DFT results

[r2SCAN+rVV10] Gd2AuBi4 (P-4m2): largest local moment = 7.11 Bohr magnetons, spontaneous magnetization = 0.00 T, magnitude of the spin polarization at the Fermi level = 0.00 %, magnetic energy difference ΔE = E_other − EFM (lowest-energy other order) = -16 meV per magnetic atom
[r2SCAN+rVV10] Sr2MnAs2 (Ibam): largest local moment = 3.97 Bohr magnetons, spontaneous magnetization = 0.00 T, magnetic energy difference ΔE = E_other − EFM (lowest-energy other order) = -225 meV per magnetic atom
[r2SCAN] Co4Al3Ge (Pmmm): largest local moment = 0.79 Bohr magnetons, spontaneous magnetization = 0.00 T, magnitude of the spin polarization at the Fermi level = 0.00 %, magnetic energy difference ΔE = E_other − EFM (lowest-energy other order) = -14 meV per magnetic atom
[r2SCANh] LaCu3Cr4O12 (Im-3): largest local moment = 2.28 Bohr magnetons, spontaneous magnetization = 0.00 T, magnetic energy difference ΔE = E_other − EFM (lowest-energy other order) = -83 meV per magnetic atom; vs experiment: ordered moment = 1.6 μB (for Cr, 5 K, neutron powder diffraction)
[r2SCAN] AgNiF6 (P-1): largest local moment = 0.55 Bohr magnetons, spontaneous magnetization = 0.12 T, magnetic energy difference ΔE = E_other − EFM (lowest-energy other order) = 3 meV per magnetic atom
[r2SCAN] Cs3MnH5 (I4/mcm): largest local moment = 3.44 Bohr magnetons, spontaneous magnetization = 0.00 T, magnetic energy difference ΔE = E_other − EFM (lowest-energy other order) = -7 meV per magnetic atom
[r2SCAN] L21 Co2FeIn: largest local moment = 3.06 Bohr magnetons, spontaneous magnetization = 1.22 T, magnitude of the spin polarization at the Fermi level = 44 %, magnetic energy difference ΔE = E_other − EFM (lowest-energy other order) = 108 meV per magnetic atom
[revTPSS] CsCl-type MnHg: largest local moment = 3.85 Bohr magnetons, spontaneous magnetization = 0.00 T, magnitude of the spin polarization at the Fermi level = 0.00 %, magnetic energy difference ΔE = E_other − EFM (lowest-energy other order) = -111 meV per magnetic atom; vs experiment: ordered moment = 3.9 μB (for Mn, neutron diffraction)
[r2SCAN] ZrTi2Sb (P42/mmc): largest local moment = 0.78 Bohr magnetons, spontaneous magnetization = 0.00 T, magnitude of the spin polarization at the Fermi level = 0.00 %, magnetic energy difference ΔE = E_other − EFM (lowest-energy other order) = -10 meV per magnetic atom
[r2SCAN] Fe2Co2Ge (R-3m): largest local moment = 2.85 Bohr magnetons, spontaneous magnetization = 1.72 T, magnitude of the spin polarization at the Fermi level = 24 %, magnetic energy difference ΔE = E_other − EFM (lowest-energy other order) = 133 meV per magnetic atom
[r2SCAN] Hf4CoPt (I422): largest local moment = 0.93 Bohr magnetons, spontaneous magnetization = 0.00 T, magnitude of the spin polarization at the Fermi level = 0.00 %, magnetic energy difference ΔE = E_other − EFM (lowest-energy other order) = -5 meV per magnetic atom
[r2SCAN+U] Ca2Ni(OH)6 (P21/c): largest local moment = 1.69 Bohr magnetons, spontaneous magnetization = 0.00 T, magnetic energy difference ΔE = E_other − EFM (lowest-energy other order) = -1 meV per magnetic atom
[r2SCAN+U] scheelite-type sodium cerium double molybdate (I-4) (remark: the magnetic order is undecided): largest local moment = 0.95 Bohr magnetons, spontaneous magnetization = 0.07 T, magnetic energy difference ΔE = E_other − EFM (lowest-energy other order) = 0.0 meV per magnetic atom
[r2SCAN] PrPd2O4 (I41/a) (remark: 4f moments left out; the magnetic order is undecided): largest local moment = 0.08 Bohr magnetons, spontaneous magnetization = 0.04 T, magnitude of the spin polarization at the Fermi level = 31 %, magnetic energy difference ΔE = E_other − EFM (lowest-energy other order) = 1 meV per magnetic atom
[r2SCAN+U+rVV10] Cu2CoTeO6 (I212121): largest local moment = 2.58 Bohr magnetons, spontaneous magnetization = 0.00 T, magnetic energy difference ΔE = E_other − EFM (lowest-energy other order) = -9 meV per magnetic atom
[r2SCAN+U+rVV10] VSCl (C2/m): largest local moment = 1.79 Bohr magnetons, spontaneous magnetization = 0.39 T, magnetic energy difference ΔE = E_other − EFM (lowest-energy other order) = 3 meV per magnetic atom
[r2SCAN+U] copper(II) metavanadate (CuV2O6) (P-1) (remark: the magnetic order is undecided): largest local moment = 0.71 Bohr magnetons, spontaneous magnetization = 0.11 T, magnetic energy difference ΔE = E_other − EFM (lowest-energy other order) = 0.0 meV per magnetic atom; vs experiment: ordered moment = 0.72 μB (for Cu, assuming one of two possible magnetic structures, extrapolated to 0 K, by neutron diffraction, on a powder)
[r2SCAN] Ce3Te4 (I-43d) (remark: the magnetic order is undecided): largest local moment = 1.23 Bohr magnetons, spontaneous magnetization = 0.20 T, magnitude of the spin polarization at the Fermi level = 98 %, magnetic energy difference ΔE = E_other − EFM (lowest-energy other order) = 14 meV per magnetic atom; vs experiment: ordered moment = 0.66 μB (for Ce, at 1.5 K, by neutron diffraction, on a powder)
[r2SCAN+U] Li4Fe2Si3O10 (C2/c): largest local moment = 3.39 Bohr magnetons, spontaneous magnetization = 0.00 T, magnetic energy difference ΔE = E_other − EFM (lowest-energy other order) = -1 meV per magnetic atom
[r2SCAN+U] Li4Ni3Ti3Sb2O16 (P1) (remark: the magnetic order is undecided): largest local moment = 1.67 Bohr magnetons, spontaneous magnetization = 0.08 T, magnetic energy difference ΔE = E_other − EFM (lowest-energy other order) = -1.7 meV per magnetic atom
[r2SCAN] PrThCo4 (R3m) (remark: 4f moments left out): largest local moment = 1.61 Bohr magnetons, spontaneous magnetization = 0.00 T, magnitude of the spin polarization at the Fermi level = 0.00 %
[r2SCAN] SrFeTeO6 (C2): largest local moment = 3.12 Bohr magnetons, spontaneous magnetization = 0.00 T, magnetic energy difference ΔE = E_other − EFM (lowest-energy other order) = -5 meV per magnetic atom
[r2SCAN] Co3B (Pnma): largest local moment = 1.52 Bohr magnetons, spontaneous magnetization = 1.34 T, magnitude of the spin polarization at the Fermi level = 62 %; vs experiment: ordered moment = 1.116 μB (for Co, saturation magnetization), saturation moment per atom = 0.84 μB (Fe3C type, bulk magnetic measurements)
[r2SCAN] YZrSn (I4/mmm): largest local moment = 0.67 Bohr magnetons, spontaneous magnetization = 0.22 T, magnitude of the spin polarization at the Fermi level = 12 %, magnetic energy difference ΔE = E_other − EFM (lowest-energy other order) = 34 meV per magnetic atom
[r2SCAN+U] Cr2MoO6 (P42/mnm): largest local moment = 2.36 Bohr magnetons, spontaneous magnetization = 0.00 T, magnetic energy difference ΔE = E_other − EFM (lowest-energy other order) = -9 meV per magnetic atom
[r2SCAN] Fe3Sn7 (Im-3m): largest local moment = 2.57 Bohr magnetons, spontaneous magnetization = 0.00 T, magnitude of the spin polarization at the Fermi level = 0.00 %, magnetic energy difference ΔE = E_other − EFM (lowest-energy other order) = -30 meV per magnetic atom
[r2SCAN] ZrV2O6 (Cm) (remark: the magnetic order is undecided): largest local moment = 0.84 Bohr magnetons, spontaneous magnetization = 0.23 T, magnetic energy difference ΔE = E_other − EFM (lowest-energy other order) = 1 meV per magnetic atom
[r2SCAN+U] cobalt manganite (CoMn2O4) (I41/amd) (remark: the magnetic order is undecided): largest local moment = 3.33 Bohr magnetons, spontaneous magnetization = 0.00 T, magnetic energy difference ΔE = E_other − EFM (lowest-energy other order) = -57 meV per magnetic atom; vs experiment: CoMn2O4 (spinel): saturation moment per atom = 0.014 μB (4 K)
[r2SCAN+U] Pr2NiMnO6 (P21/c) (remark: 4f moments left out): largest local moment = 2.74 Bohr magnetons, spontaneous magnetization = 0.50 T, magnetic energy difference ΔE = E_other − EFM (lowest-energy other order) = 29 meV per magnetic atom; vs experiment: saturation moment per atom = 0.495 μB (monoclinic double perovskite, ceramic, 10 K, SQUID magnetometry)
[r2SCAN] HfFe6Ge6 (P6/mmm): largest local moment = 2.52 Bohr magnetons, spontaneous magnetization = 0.00 T, magnitude of the spin polarization at the Fermi level = 0.00 %, magnetic energy difference ΔE = E_other − EFM (lowest-energy other order) = -34 meV per magnetic atom; vs experiment: ordered moment = 1.9 μB (for Fe, powder neutron diffraction at low temperature)
[r2SCAN] VCoSb (F-43m): largest local moment = 1.56 Bohr magnetons, spontaneous magnetization = 0.24 T, magnitude of the spin polarization at the Fermi level = 100 %; vs experiment: saturation moment per atom = 0.06 μB (C1b, annealed at 850 C, weak itinerant ferromagnet, static magnetization)
[r2SCAN] Ba5Ga2Bi (I4/mcm) (remark: the magnetic order is undecided): largest local moment = 0.11 Bohr magnetons, spontaneous magnetization = 0.08 T, magnitude of the spin polarization at the Fermi level = 26 %